Q: What does r²SCAN give for TaMoB2 (space group Amm2)?
A: The volume is 11 A^3/atom.

Task: estimate the r²SCAN result for In4Ni4Sr3 (space group I-43m, cubic).
Answer: volume 23 A^3/atom

Q: What does r²SCAN give for MnCuO2 (space group C2/m, monoclinic)?
A: The volume is 11 A^3/atom.
Measurements on it find a volume of 11.38 Å³/atom (diffraction).

Task: estimate the r2SCAN+rVV10 result for Janus SnSeS.
Answer: volume 25 A^3/atom